Calculated properties

| crystal | space group | system | theory | remark | highest Γ-point phonon frequency [cm-1] | measured |
|---|---|---|---|---|---|---|
| sodium lanthanum sulfide | R-3m, no. 166 | - | PBEsol | without LO-TO splitting | 241 | - |
| PbSi3C4 | P3m1 | +1.5% uniaxial strain along [11-20], other dimensions held | GFN1-xTB (tight binding) | without LO-TO splitting | 846 | - |
| wurtzite aluminum antimonide | P63mc, no. 186 | - | PET-MAD-S 1.6 (machine-learned potential) | without LO-TO splitting | 328 | AlSb (F-43m): highest zone-centre phonon 319 cm⁻¹ (infrared reststrahlen reflectivity) |
| stannite copper cadmium tin selenide | - | -2.4% biaxial strain parallel to (001) | PBE+D3(BJ) | without LO-TO splitting | 229 | - |
| cubic LaAlO3 | Pm-3m | +1% biaxial strain in the (111) plane | r2SCAN | without LO-TO splitting | 648 | - |
| TaOs2Al | Fm-3m | - | PBE | without LO-TO splitting | 300 | - |
| Cd3ZnSe4 | P-43m | - | PET-MAD-S 1.6 (machine-learned potential) | without LO-TO splitting | 192 | - |
| In2TaNb3Ge4Sb2 | I4mm | - | SevenNet-l3i5 (machine-learned potential) | without LO-TO splitting | 275 | - |